Cs2KInCl6 (R-3, no. 148) was studied in r2SCAN+D3(BJ) (remark: doubtful: it includes the strain energy of another functional's geometry), where its E_form equals -2.1 eV/atom.
CuBiTiS4 (Imma, no. 74) was studied in hybrid DFT (HSE06) (remark: doubtful), where its theoretical minimum vertical band gap equals 0.538 eV.
InGaPSb (P2_1/m, no. 11) was studied in DFT (PBEsol), where its a-axis lattice constant equals 3.720 Å, its unit-cell edge length b equals 4.993 Å, its unit cell dimension c equals 9.779 Å, its mass density equals 6.201 g/cm3, its ⟨d_NN⟩ equals 2.567 Å and its lattice parameter β (conventional cell) equals 95.96 degrees.
Within optPBE-vdW, Zr3S5Te (P3m1) is found to have a compression modulus of 30 GPa.
Cu3Au-type Pt3Sn was studied in WC (remark: without LO-TO splitting), where its ω_max(Γ) equals 174 1/cm.
Zn2Sn2AsBi2Sb (P1) was studied in SevenNet-l3i5 (machine-learned potential), where its E_form equals 0.0 eV/atom.
BaBi2S4 (R-3m, no. 166) was studied in r2SCAN+rVV10, where its harmonic average of the effective mass of holes over crystal directions equals 0.907 mₑ.
Within r2SCAN+rVV10, AgTeF6 (Fm-3m, no. 225) (remark: doubtful: it includes the strain energy of another functional's geometry) is found to have an E_form of -1.9 eV/atom.
SrMgAgSn2 (I-4m2, no. 119) was studied in hybrid DFT (HSE06), where its density of states within about 0.2 eV of the Fermi energy equals 0.194 states/eV per atom.
t-ZrO2 was studied in hybrid DFT (HSE06), where its theoretical minimum vertical band gap equals 5.757 eV. In experiments on ZrO2 (tetragonal, P42/nmc), the smallest direct gap is 5.87 eV (film, nanostructure, 5 nm layers in Al2O3 nanolaminate, Al2O3 absorption subtracted, optical transmission and reflection).
BaAg2SnS4 (I222, no. 23) was studied in GW (G₀W₀@HSE06), where its theoretical minimum vertical band gap equals 2.511 eV.
Within mBEEF, Sr4CaS5 (I4/mmm) is found to have an average volume per atom of 27 Å3/atom.
Sc3Pd2Ru (P4/mmm) was studied in DFT (PBEsol), where its average volume per atom equals 17 Å3/atom.
Within PET-OMAD-S (machine-learned potential), Al3GaS4Te2 (Cm, no. 8) is found to have a Hill-averaged shear modulus G_H of 20.48 GPa, a VRH-averaged elastic modulus E of 49.66 GPa, a highest Γ-point phonon frequency of the simulation cell of 460.8 1/cm, a mixing energy relative to Ga2S2Te and Al2S2Te in the I41md structure of 0.029 meV/atom, a ν_H of 0.212 and a v_L (polycrystal) of 3.972 km/s.
Y6SbAs3Se2 (C2, no. 5) was studied in DFT (PBEsol), where its compression modulus equals 80 GPa.
Ta5W (P4/mmm, no. 123) was studied in DFT (r2SCAN), where its density of states within about 0.2 eV of the Fermi energy equals 1.105 states/eV per atom.
wurtzite CdSe (P63mc) (-1% uniaxial strain along [1-100]) was studied in DFT (PBEsol), where its average volume per atom equals 28 Å3/atom. When unstrained CdSe (P63mc) is measured, the volume is 28.05 Å³/atom (diffraction).
SrPdAuSiGe (C2, no. 5) was studied in r2SCAN+SOC, where its density of states within about 0.4 eV of the Fermi energy equals 0.420 states/eV per atom and its mixing energy relative to SrPdAuSi2 and SrPdAuGe2 in the I-4m2 structure equals -1.801 meV/atom.
TaWCo4 (Cmmm, no. 65) was studied in EAM (force field) (remark: doubtful: it relaxed to a cell whose proportions differ from the given one's by over 8%), where its frequency of the lowest Γ-point optical mode (negative values denote imaginary frequencies) equals 16.62 1/cm.
KSrCO3F (P-6m2) (-3% biaxial strain in the (0001) plane, other dimensions held) was studied in DFT (r2SCAN), where its energy relative to the unstrained structure equals 15.01 meV/atom and its average in-plane normal stress (+ tensile, − compressive) equals -4.944 GPa.
La2Ni2SiAs (P-6m2, no. 187) was studied in SevenNet-l3i5 (machine-learned potential), where its elastic constant C44 equals 36.76 GPa, its ν_H equals 0.367, its v_L (polycrystal) equals 4.535 km/s, its shear sound speed (polycrystalline) equals 2.077 km/s and its θ_D^el equals 253.8 K.
Within hybrid DFT (HSE06), IrPt4 (I4/m, no. 87) (+2% uniaxial strain along [110]) is found to have a density of states within about 0.2 eV of the Fermi energy of 0.962 states/eV per atom, an energy relative to the unstrained structure of 1.971 meV/atom and a uniaxial stress σ (positive in tension) of 1.655 GPa.
HfCu4ZnAl2 (P4/mmm, no. 123) was studied in MACE-MPA-0 (machine-learned potential), where its E_form equals -0.2 eV/atom.
Within hybrid DFT (HSE06), Na2InSbI3Br3 (P1, no. 1) is found to have a theoretical band-gap energy of 2.0 eV.